Computed values

DFT (PBE) run on cubic BaTiO₃ (Pm3̄m, cubic) finished: conduction-band effective mass = 0.61 m_e [observed: BaTiO3 (phase not stated): electron mass = 10 m_e (smallest effective mass, slightly oxygen-deficient)]
PET-OMat-S (machine-learned potential) run on NiCu2Al (Cmmm), +3% biaxial strain in the (010) plane finished: cell volume per atom = 12 A^3/atom
DFT (PBE) run on CrAsO4 (Cmcm) (remark: not the ground state; doubtful: it includes the strain energy of another functional's geometry) finished: ΔH_f = -1.3 eV per atom [observed: CrAsO4 (phase not stated): formation enthalpy = -1062.1 kJ/mol (298.15 K)]
r2SCAN0 run on Hf1 O9 Sr3 Ti2 (P4/mmm, tetragonal), under 8 GPa finished: theoretical electronic band gap = 4.4 eV
PBE0 run on hexagonal CdTe, initial space group Cmc21 finished: theoretical minimum direct band gap = 2.150 eV, ΔE relative to the WZ phase = 0.00 meV/atom [observed: CdTe (P63mc): band gap = 1.47 eV (film, UV-Vis absorption)]
DFT-LDA run on Ba2 Fe1 Mn1 O6 (P4/mmm, tetragonal) finished: mean density of states in a window of roughly ±0.2 eV centred on E_F = 0.425 states/eV per atom, DOS spin polarization near E_F = 44.35 %, largest local spin magnetic moment μ_spin = 2.673 μ_B
PBE+D3(BJ) run on Br1 I1 Mg1 (P3m1, trigonal) (remark: without LO-TO splitting) finished: highest optical phonon frequency at Γ = 279 1/cm
DFT (PBE) run on La1 Lu1 Te6, two-dimensional crystal, +2.4% equibiaxial in-plane strain finished: workfunction = 5.4 eV